Calculated properties

According to r2SCAN+D4, cubic boron nitride (remark: without LO-TO splitting) has a maximum zone-center phonon frequency (no LO-TO splitting) of 1051 1/cm. Experiment gives it a highest zone-centre phonon of 1055 cm⁻¹ (zinc blende, UV Raman).
At the AM05 level, kyawthuite (bismuth antimonate) (remark: without LO-TO splitting) shows a maximum zone-center phonon frequency (no LO-TO splitting) of 736 1/cm. When it is measured, the highest zone-centre phonon is 783 cm⁻¹ (powder, Raman).
At the PBE0 level, scheelite strontium tungsten oxide (remark: without LO-TO splitting) shows a maximum zone-center phonon frequency (no LO-TO splitting) of 956 1/cm. As measured, it has a highest zone-centre phonon of 921 cm⁻¹ (room-temperature Raman scattering).
At the SCAN level, zinc monoxide (remark: without LO-TO splitting) shows a maximum zone-center phonon frequency (no LO-TO splitting) of 548 1/cm. In the lab, it shows a highest zone-centre phonon of 552 cm⁻¹ (the silent B1 mode, at 10 K, by inelastic neutron scattering, on a single crystal).
At the RPBE level, potassium lead chloride in P2$_1$/c, #14 (remark: without LO-TO splitting) shows a maximum zone-center phonon frequency (no LO-TO splitting) of 211 1/cm.
At the optB88-vdW level, scheelite-type lead molybdenum oxide (remark: without LO-TO splitting) shows a maximum zone-center phonon frequency (no LO-TO splitting) of 853 1/cm. Measurements on PbMoO4 (I41/a) find a highest zone-centre phonon of 876 cm⁻¹ (tetragonal wulfenite, powder, Raman spectroscopy).
According to PET-OMAD, harmonic, on a structure that the potential relaxed and DFT didn't, bismoclite (bismuth(III) oxychloride) (remark: without LO-TO splitting) has a maximum zone-center phonon frequency (no LO-TO splitting) of 467 1/cm.
At the vdW-DF3-opt2 level, fluorite-type SrCl2 in Fm-3m (remark: without LO-TO splitting) shows a maximum zone-center phonon frequency (no LO-TO splitting) of 186 1/cm.
At the RPBE level, calomel (mercury monochloride) (remark: it relaxed far from the starting structure; without LO-TO splitting) shows a maximum zone-center phonon frequency (no LO-TO splitting) of 296 1/cm. Measurements on HgCl (I4/mmm) find a highest zone-centre phonon of 270 cm⁻¹ (A1g symmetric Hg-Cl stretch, Raman).
According to PBE+D3, Ta2AlC MAX phase in P63/mmc (remark: without LO-TO splitting) has a maximum zone-center phonon frequency (no LO-TO splitting) of 677 1/cm.
According to r2SCAN, URu2Si2 in I4/mmm (remark: without LO-TO splitting) has a maximum zone-center phonon frequency (no LO-TO splitting) of 416 1/cm. Experimentally, it has a highest zone-centre phonon of 434 cm⁻¹ (body-centred tetragonal, single crystal, 300 K, Raman scattering).
According to BEEF-vdW, zinc-blende aluminum monophosphide (remark: without LO-TO splitting) has a maximum zone-center phonon frequency (no LO-TO splitting) of 430 1/cm. In the lab, it shows a zone-centre TO phonon of 439.4 cm⁻¹ (zincblende, single crystal).
According to HSE06, delafossite CuGaO2 in R-3m (remark: without LO-TO splitting) has a maximum zone-center phonon frequency (no LO-TO splitting) of 729 1/cm. In experiments on CuGaO2 (R-3m), the highest zone-centre phonon is 729 cm⁻¹ (rhombohedral delafossite, Raman spectroscopy).
According to SCAN, ceria (ceric oxide) in Fm-3m, #225 (remark: without LO-TO splitting) has a maximum zone-center phonon frequency (no LO-TO splitting) of 431 1/cm. As measured, CeO2 (Fm-3m) has a highest zone-centre phonon of 464 cm⁻¹ (cubic fluorite, ceramic, 300 K, Raman scattering).
According to r2SCAN+D4, covellite copper(II) sulphide (remark: without LO-TO splitting) has a maximum zone-center phonon frequency (no LO-TO splitting) of 458 1/cm. As measured, CuS (P63/mmc) has a highest zone-centre phonon of 475 cm⁻¹ (film, Raman spectroscopy).
At the revTPSS level, normal spinel magnesium aluminium oxide (remark: without LO-TO splitting) shows a maximum zone-center phonon frequency (no LO-TO splitting) of 746 1/cm. Experimentally, it has a highest zone-centre phonon of 768 cm⁻¹ (cubic spinel, single crystal, confocal Raman).
At the BLYP level, Co1 Li3 Mn1 Ni1 O6 in C2, #5 (remark: without LO-TO splitting) shows a maximum zone-center phonon frequency (no LO-TO splitting) of 558 1/cm.
According to LAK, spinel ZnGa2O4 in Fd-3m (remark: without LO-TO splitting) has a maximum zone-center phonon frequency (no LO-TO splitting) of 701 1/cm. Measurements on ZnGa2O4 (Fd-3m) find a highest zone-centre phonon of 706 cm⁻¹ (powder, Raman).
According to PET-OMat, harmonic, on a structure that the potential relaxed and DFT didn't, Ruddlesden-Popper distrontium titanate in I4/mmm, #139 (remark: without LO-TO splitting) has a maximum zone-center phonon frequency (no LO-TO splitting) of 536 1/cm. When it is measured, the highest zone-centre phonon is 578 cm⁻¹ (powder, Raman).
At the BEEF-vdW level, muriate of potash (remark: without LO-TO splitting) shows a maximum zone-center phonon frequency (no LO-TO splitting) of 130 1/cm. As measured, it has a highest zone-centre phonon of 145.4 cm⁻¹.
At the optB86b-vdW level, tetragonal Na3SbS4 in P-421c (remark: without LO-TO splitting) shows a maximum zone-center phonon frequency (no LO-TO splitting) of 373 1/cm.
At the r2SCAN level, neodymium orthovanadate in I4$_1$/amd, #141 (remark: without LO-TO splitting) shows a maximum zone-center phonon frequency (no LO-TO splitting) of 898 1/cm. Experimentally, it has a highest zone-centre phonon of 871 cm⁻¹ (zircon, single crystal, 298 K, A1g, highest Raman-active mode).
At the PBE+D3 level, cadmium monoxide in Fm-3m, #225 (remark: without LO-TO splitting) shows a maximum zone-center phonon frequency (no LO-TO splitting) of 249 1/cm. Measurements on it find a highest zone-centre phonon of 262 cm⁻¹ (rocksalt, infrared measurements).
According to vdW-DF-cx, dodecacalcium hepta-aluminate in I-4, #82 (remark: without LO-TO splitting) has a maximum zone-center phonon frequency (no LO-TO splitting) of 913 1/cm.
According to revPBE, NaCl-type lithium bromide (remark: without LO-TO splitting) has a maximum zone-center phonon frequency (no LO-TO splitting) of 113 1/cm. As measured, LiBr (Fm-3m) has a highest zone-centre phonon of 170 cm⁻¹ (film, far-infrared transmission).
According to rVV10, Cr1 O6 Sc3 in R-3, #148 (remark: without LO-TO splitting) has a maximum zone-center phonon frequency (no LO-TO splitting) of 664 1/cm.
According to PBEsol, K2CrO4 in Pnma (remark: without LO-TO splitting) has a maximum zone-center phonon frequency (no LO-TO splitting) of 958 1/cm.
According to optB86b-vdW, hausmannite (manganomanganic oxide) (remark: without LO-TO splitting) has a maximum zone-center phonon frequency (no LO-TO splitting) of 593 1/cm. Experiment gives it a highest zone-centre phonon of 660 cm⁻¹ (tetragonal spinel, single crystal, 300 K, Raman scattering).
According to revPBE, indium mononitride (remark: without LO-TO splitting) has a maximum zone-center phonon frequency (no LO-TO splitting) of 529 1/cm. Experimentally, InN (F-43m) has a highest zone-centre phonon of 457 cm⁻¹ (film, Raman scattering).
At the revPBE+D3 level, wolframite-type magnesium wolframate in P2/c, #13 (remark: without LO-TO splitting) shows a maximum zone-center phonon frequency (no LO-TO splitting) of 899 1/cm. Experimentally, it has a highest zone-centre phonon of 917 cm⁻¹ (Raman spectroscopy).
At the BEEF-vdW level, honeycomb sodium iridate (remark: without LO-TO splitting) shows a maximum zone-center phonon frequency (no LO-TO splitting) of 524 1/cm.
According to PBEsol, rock-salt calcium monoselenide in Fm-3m, #225 (remark: without LO-TO splitting) has a maximum zone-center phonon frequency (no LO-TO splitting) of 182 1/cm. As measured, it has a highest zone-centre phonon of 168 cm⁻¹ (single crystal, infrared reflection).